DFT results

B3LYP run on TmPO4 (I41/amd) (remark: 4f levels left out) finished: computed band gap = 8.27 eV
PBEsol with its own U and V run on vanadium(III) oxychloride (Pmmn), geometry from r2SCAN+U with rVV10 dispersion finished: computed band gap = 3.34 eV [measured: band gap = 2.0 eV (orthorhombic layered oxyhalide (FeOCl type), optical absorption)]
BEEF-vdW run on BiAgP2S6 (P-1) (remark: it relaxed far from the starting structure) finished: computed band gap = 1.31 eV [measured: band gap = 1.7 eV (powder, 295 K, diffuse reflectance)]
HSE06 hybrid DFT run on SnGa4Se7 (Pc) finished: computed band gap = 2.50 eV [measured: band gap = 2.55 eV (monoclinic, single crystal)]
optB86b-vdW run on rutile osmium dioxide finished: computed band gap = 0.00 eV
r2SCAN0 run on PbLi2GeS4 (I-42m) finished: computed band gap = 3.98 eV [measured: band gap = 2.41 eV]
HSE06+D3 run on Cu12Sb4S13 (I-43m) finished: computed band gap = 0.00 eV
LC-ωPBE run on MnGeP2 (I-42d), on the r2SCAN structure finished: computed band gap = 6.36 eV
HSE06+D3 run on alpha-sodium tetraborate (P-1) finished: computed band gap = 6.49 eV
B3LYP run on TbScO3 (Pnma) (remark: 4f levels left out) finished: computed band gap = 6.55 eV [measured: TbScO3 (Pnma): band gap = 5.61 eV (film, ellipsometry)]
DFT (PBEsol) run on CsCl-type cesium auride finished: computed band gap = 0.79 eV [measured: optical gap = 2.5 eV (strong excitonic absorption threshold, weaker absorption at lower energies, optical absorption)]
AM05 run on iron pyroborate (P-1) finished: computed band gap = 0.20 eV [measured: band gap = 3.6 eV (absorption edge from diffuse reflectance)]
vdW-DF2 run on double perovskite lanthanum magnesium titanate finished: computed band gap = 3.05 eV
r2SCAN meta-GGA run on half-Heusler BiPdLa finished: computed band gap = 0.37 eV [measured: band gap = 0.05 eV (polycrystal, Arrhenius slope of high-temperature resistivity)]
r2SCAN with its own U and V run on barite-type barium chromate, geometry optimized with r2SCAN finished: computed band gap = 4.38 eV [measured: band gap = 2.6 eV]
an optimally tuned hybrid with spin-orbit coupling run on zinc-blende CuCl (F-43m), on the r2SCAN structure finished: computed band gap = 3.41 eV [measured: band gap = 3.5 eV (direct, approximate)]
RPBE run on Eu2W3O12 (C2/c) finished: computed band gap = 0.00 eV
B3LYP run on delafossite silver indium oxide (R-3m), geometry optimized with r2SCAN finished: computed band gap = 2.01 eV [measured: band gap = 2.0 eV]
HSE06 hybrid DFT run on K2Mn(SO4)2·2H2O (P-1) finished: computed band gap = 5.87 eV
B3LYP run on omeiite (OsAs2) (Pnnm), geometry optimized with r2SCAN finished: computed band gap = 1.67 eV [measured: optical gap = 0.9 eV (at 300 K, by optical reflection, on a polycrystal)]
r2SCAN, corrected for spin-orbit coupling run on CuBaTeF (P4/nmm) finished: computed band gap = 1.07 eV [measured: band gap = 2.3 eV (298 K, bulk sample)]
HLE17 run on EuKGeS4 (P21), structure from r2SCAN with the rVV10 vdW correction finished: computed band gap = 0.00 eV [measured: band gap = 1.71 eV (monoclinic)]
r2SCAN+D4 run on phenakite-type FLiBe finished: computed band gap = 8.62 eV
DD-r2SCANH with spin-orbit coupling run on sulvanite copper niobium sulfide, geometry optimized with r2SCAN finished: computed band gap = 2.87 eV